Calculated properties

Compound  Space group  System  Functional  Computed smallest direct gap [eV]  measured
monoclinic Cu2GeS3  Cc, #9  (010) surface plane, 17.0 Å film  B3LYP  1.537  bulk Cu2GeS3 (Cc): band gap 1.59 eV (exciton photoluminescence)
Al2CS  R3m, #160  (11-20) surface plane, 6.9 Å film  r2SCAN+D3(BJ)  1.496  -
Li4NH  I41/a, #88  (001) surface plane, 9.8 Å film  GGA-PBEsol  1.228  -
SnPb2Mg3Se6  C2/m, #12  (010) surface plane, 12.4 Å film  r²SCAN  1.159  -